Q: What does RPBE give for AuCuIn (space group F-43m) (using the AuAgIn cell parameters)?
A: The DOS within ~0.2 eV of E_F is 0.461 states/eV per atom.

Task: estimate the PET-OMat-S (machine-learned potential) result for RuNiSi2 (space group P2_1).
Answer: bulk modulus B_0 211 GPa

Task: estimate the MACE-MPA-0 (machine-learned potential) result for Y2PdO4 (space group I4/mmm).
Answer: Hill shear modulus 47.96 GPa, E_VRH 130.3 GPa, single-crystal elastic constant C11 305.3 GPa, single-crystal elastic constant C12 168.5 GPa, single-crystal elastic constant C13 63.13 GPa and single-crystal elastic constant C33 228.3 GPa

Q: What does GFN1-xTB (tight binding) give for ordered Si0.5Ge0.5 (space group Pm) (uniaxial [010] strain of -1.6%)?
A: The atomic volume is 22.9 Å³/atom.

Task: estimate the PBE+SOC result for HgBi3 (space group Pm-3m) (remark: doubtful).
Answer: Fermi velocity averaged over the Fermi surface 4.120 10⁵ m/s

Task: estimate the DFT-PBEsol result for B2NSb (space group Cm).
Answer: DOS within ~0.2 eV of E_F 0.267 states/eV per atom and Fermi velocity averaged over the Fermi surface 6.747 10⁵ m/s

Q: What does PBE+U give for Li5Fe2V5O12 (space group C2)?
A: The magnetic moment is 0.08 μB per atom.

Task: estimate the PBE+D3(BJ) result for AlOCl (space group Pmmn).
Answer: static relative permittivity 6.7

Task: estimate the DFT-PBE result for KIr4O8 (space group I4/m) (-3% biaxial strain in the (001) plane).
Answer: calculated bandgap 0.00 eV

Task: estimate the DFT-PBEsol result for W4GaSe8 (space group F-43m).
Answer: atomic volume 19.9 Å³/atom

Task: estimate the DFT-PBEsol result for TaWRu3Co3 (space group P4mm).
Answer: ΔH_f -0.12 eV per atom

Q: What does DFT (r2SCAN) give for Sr2HfSnO6 (space group Fm-3m)?
A: The minimum optical phonon frequency ω_min at the Γ point (imaginary modes negative) is -159.1 cm^-1.

Q: What does PBE+D3 give for Sn2GeSi (space group P-4m2) (at 6 GPa)?
A: The calculated bandgap is 0.20 eV.

Task: estimate the PET-MAD-S 1.6 (machine-learned potential) result for PbSi (space group I-4m2).
Answer: atomic volume 24.5 Å³/atom

Q: What does AM05 give for Mg3Zn4S2Se5 (space group R3m)?
A: The atomic volume is 23.7 Å³/atom.

Q: What does PBE0 give for Mg5SSe2Te2 (space group Imm2)?
A: The calculated minimum direct band gap is 3.549 eV.

Q: What does DFT-PBE give for W2N (space group P-3m1) (using the Ta2N cell parameters)?
A: The DOS within ~0.2 eV of E_F is 0.793 states/eV per atom and the Fermi velocity averaged over the Fermi surface is 5.588 10⁵ m/s.

Q: What does HSE06@PBE give for PbZrO3 (space group Amm2) (-0.8% equibiaxial strain in (010))?
A: The calculated bandgap is 3.69 eV.

Task: estimate the MACE-MPA-0 (machine-learned potential) result for CaAg5 (space group P6/mmm).
Answer: atomic volume 21.7 Å³/atom

Q: What does PBE+D4 give for cubic BN (uniaxial [111] strain of +3%)?
A: The energy difference ΔE with respect to the unstrained lattice is 15.05 meV atom⁻¹ and the longitudinal stress in uniaxial tension (+) or compression (−) is 26.85 GPa.

Task: estimate the vdW-DF-C09 result for ordered AlP0.6As0.4 (space group R3m).
Answer: hole effective mass m_h* harmonically averaged over directions 0.350 mₑ

Task: estimate the DFT (LDA) result for RuCo2NiSi8 (space group Cmmm).
Answer: DOS within ~0.4 eV of E_F 0.334 states/eV per atom

Task: estimate the AM05 result for LuTaO4 (space group P-4m2).
Answer: calculated minimum direct band gap 2.728 eV

Q: What does DFT-PBE give for W2MoSi6 (space group C222)?
A: The bulk modulus B_0 is 216 GPa.

Task: estimate the DFT-PBEsol result for In3AlP3As (space group P3m1).
Answer: hole effective mass m_h* harmonically averaged over directions 0.156 mₑ

Task: estimate the DFT (LDA) result for zinc-blende CdTe (space group F-43m) (-4.5% uniaxial strain along [111]) (remark: without LO-TO splitting).
Answer: maximum zone-center phonon frequency (no LO-TO splitting) 159 cm^-1
Experimentally, unstrained CdTe (F-43m) has a highest zone-centre phonon of 141 cm⁻¹ (Raman scattering).

Q: What does DFT-PBE give for CsTlCl3 (space group Fm-3m) (-2% equibiaxial strain in (001))?
A: The hole effective mass m_h* harmonically averaged over directions is 0.535 mₑ.

Task: estimate the LDA (VWN) result for a freestanding sheet of ZrTe2.
Answer: DOS within ~0.2 eV of E_F 0.343 states/eV per atom

Task: estimate the CHGNet 0.3.0 (machine-learned potential) result for CuPt-type In0.5Ga0.5P (remark: without LO-TO splitting).
Answer: maximum zone-center phonon frequency (no LO-TO splitting) 261 cm^-1
In experiments on In0.5Ga0.5P (alloy, F-43m), the highest zone-centre phonon is 372 cm⁻¹ (infrared transmission).

Q: What does PBE+D3(BJ) give for Zn3Sb2 (space group Pn-3m)?
A: The atomic volume is 25.0 Å³/atom.

Q: What does DFT (r2SCAN) give for Mg3SnSe2Te2 (space group Pmmm) (+2.25% uniaxial strain along [001])?
A: The maximum first-shell Mg–neighbour separation r_max is 2.985 Å and the average lateral strain is -0.549 %.

Task: estimate the DFT (LDA) result for AlBNP (space group P3m1) (+2% equibiaxial strain in (0001)).
Answer: energy difference ΔE with respect to the unstrained lattice 11.97 meV atom⁻¹ and ⟨σ_∥⟩ (tension positive) 8.261 GPa